[PET-OMat-S (machine-learned potential)] IrAsO4 in I41md: V/N = 10.8 Å^3/atom
[r²SCAN] Pd7In in I4/mmm: V/N = 15.4 Å^3/atom
[PET-MAD-S 1.6 (machine-learned potential)] Sn2Si4GeC in #35: V/N = 20.6 Å^3/atom
[HSE] ordered TaSi0.5Ge0.5 in #10: V/N = 16.1 Å^3/atom
[r²SCAN] ScTiRe4 in F-43m: V/N = 16.6 Å^3/atom
[Hartree-Fock] InBiO4 in Cmmm: V/N = 12.8 Å^3/atom
[GFN1-xTB (tight binding)] InAl4PAs4 in Cm: V/N = 22.3 Å^3/atom
[GGA-PBEsol] Pt3Al in #166: V/N = 14.5 Å^3/atom
[HSE12s] TaWV4 in Cmmm (remark: doubtful: it relaxed to a cell whose proportions differ from the given one's by over 8%): V/N = 14.3 Å^3/atom
[PET-OMAD-S (machine-learned potential)] LaIrAl5 in #123: V/N = 18.9 Å^3/atom
[PET-OMat-S (machine-learned potential)] Cs2Na2HfTe4 in #21: V/N = 45.8 Å^3/atom
[SevenNet-0 (machine-learned potential)] RbAu3S2 in P-3m1: V/N = 30.9 Å^3/atom
[rev-vdW-DF2] ZrS2 (zirconium disulfide) in #166: V/N = 23.1 Å^3/atom
[optB86b-vdW] BaAuGaSn2 in #107: V/N = 26.1 Å^3/atom
[LDA] SnSe2 (tin diselenide) in #160 (remark: doubtful: it relaxed to a cell whose proportions differ from the given one's by over 8%): V/N = 23.5 Å^3/atom [measured: SnSe2 (P-3m1): volume = 25.73 Å³/atom (diffraction)]
[r²SCAN] ZrTiGe in I4/mmm: V/N = 18.1 Å^3/atom
[GGA-PBEsol] ordered ZnS0.4Se0.6 in #119: V/N = 21.1 Å^3/atom
[r²SCAN] AgP3O6 in P2/m: V/N = 14.4 Å^3/atom
[GGA-PBEsol] YRhIn2 in Cmcm: V/N = 21.1 Å^3/atom
[GGA-PBEsol] V6Nb in #148: V/N = 13.6 Å^3/atom
[GGA-PBEsol] ordered Mg0.4Zn0.4Cd0.2S0.4Te0.6 in #8: V/N = 27.1 Å^3/atom
[GGA-PBEsol] MgLa2SnO6 in #148: V/N = 12.8 Å^3/atom
[PET-OMat-S (machine-learned potential)] ZrIrAl in #194: V/N = 17.5 Å^3/atom
[r²SCAN] Al5P3BiSb in #160: V/N = 24.3 Å^3/atom